crystal, symmetry, case, functional, remark, result, lab value
MnCoSn, "P6₃/mmc, hexagonal", "(112̄0) slab, 6.4 Å film", PBEsol, -, E_surf 1.61 J/m^2, -
fcc Au, -, -, EAM (force field), -, average volume per atom 17.0 Å³/atom, "volume = 16.88 Å³/atom (293 K, diffraction)"
La3Al3N2O6, Cm, -, HSEsol, -, computed largest gap near E_F 3.590 eV; computed energy separation between the highest filled and lowest empty states 3.590 eV, -
MoSeS, "P3̄m1, trigonal", "two-dimensional (2D) nanosheet, 1 layer", PW91, doubtful, ionisation energy 5.24 eV, -